Simulation summary

When ordered In0.5Ga0.5P0.5Sb0.5 [R3m, no. 160] (-0.8% uniaxial strain along [0001]) is calculated with GGA-PBE, the volume is 28.3 Å³/atom.
When HfVTe4 [P2/m, no. 10] is calculated with rev-vdW-DF2, the net magnetic moment is 0.23 μB/atom.
We ran GGA-PBE on anti-Ruddlesden-Popper Sr4P2O (+3% biaxial strain in the (001) plane) and found that its hole mass (harmonic mean over directions) is 0.521 m_e, its energy relative to the unstrained cell is 15.30 meV/atom and its mean in-plane stress, positive in tension is 2.920 GPa.
We ran PET-OMat-S (machine-learned potential) on ordered W0.75Mo0.25O3 [I4mm, no. 107] (+0.8% uniaxial strain along [001]) and found that its energy relative to the unstrained cell is 0.504 meV/atom and its uniaxial stress, positive in tension is 1.333 GPa.
When AgCu [P4/mmm, no. 123] (+3% uniaxial strain along [001]) is calculated with GGA-PBEsol, the density of states within about 0.2 eV of the Fermi level is 0.270 states/eV per atom and the mean Fermi velocity is 10.30 10⁵ m/s.
We ran PBEsol+D3(BJ) on GaAlO3 [Cm] (+1.5% biaxial strain in the (001) plane, other dimensions held) and found that its computed smallest direct gap is 2.913 eV. In experiments on GaAlO3 (alloy, R-3c), the band gap is 6.45 eV (film, XPS energy-loss onset).
We ran LDA on MnSe [Pmc2_1, no. 26] and found that its longest distance from Se to its first shell of neighbours is 2.417 Å.
When rhombohedral BaTiO3 [R3m, no. 160] (-1% biaxial strain in the (0001) plane) is calculated with GLLB-SC, the computed smallest direct gap is 4.459 eV. As measured, unstrained BaTiO3 (tetragonal, P4mm) has a smallest direct gap of 3.05 eV (single crystal, 298 K, from k^2 extrapolation, optical absorption edge).
We ran PET-OMAD-S (machine-learned potential) on YSc2In2N5 [R-3m, no. 166] (+0.8% biaxial strain in the (0001) plane) and found that its energy relative to the unstrained cell is 1.901 meV/atom and its mean in-plane stress, positive in tension is 3.059 GPa.
When SnReSe4 [P2/m, no. 10] is calculated with r²SCAN (remark: doubtful: it includes the strain energy of another functional's geometry), the formation energy is -0.23 eV/atom.
When ordered Sn0.25Si0.25Ge0.5 [I-42d, no. 122] (-3% biaxial strain in the (001) plane) is calculated with BLYP, the energy relative to the unstrained cell is 15.34 meV/atom and the mean in-plane stress, positive in tension is -3.109 GPa.
When wurtzite AlP [P6_3mc, no. 186] is calculated with HSE, the computed smallest direct gap is 3.160 eV. As measured, AlP (F-43m) has a smallest direct gap of 3.62 eV.
We ran PBE+U on W2MnO6 [P1, no. 1] and found that its lattice constant a is 4.778 Å, its lattice constant b is 8.928 Å and its lattice constant c is 9.026 Å.
When PbSrSn2O6 [P-6m2, no. 187] (at 3 GPa) is calculated with PET-OMat-S (machine-learned potential), the volume is 15.1 Å³/atom.
We ran SevenNet-0+D3(BJ) (machine-learned potential) on Sc6AlN7 [Immm, no. 71] and found that its bulk modulus is 218 GPa.
We ran GGA-PBE on ordered Sn0.5Ge0.25Si0.25 [R3m, no. 160] (+2.4% uniaxial strain along [11-20]) and found that its volume is 29.3 Å³/atom.